First-principles data

compound	space group	expt.	theory	volume per atom [Å³/atom]
Sc2GeP	No. 63	-	HSE06	18.9
Y2TeS	No. 160	-	r2SCAN+rVV10	24.7
Rb2PtC4N4	No. 74	volume 21.08 Å³/atom (diffraction)	HSE06	22.1
Ti3SiO	No. 63	-	r2SCAN	13.0
IrSc6O12	No. 148	-	r2SCAN	11.3
YAgSb2	P4/nmm	-	optB86b-vdW	24.1
ReSrN3	No. 57	-	r2SCAN+rVV10	15.4
Co2Nb3Si	No. 227	-	r2SCAN	14.4
Sn3SiO8	No. 71	-	r2SCAN	11.0
sanbornite (BaSi2O5)	-	volume 15.05 Å³/atom (diffraction)	r2SCAN	15.1
Ga2GeSe	I-42d	-	r2SCAN	23.8
Bi2O2BrCl	No. 129	-	r2SCAN+D4	19.9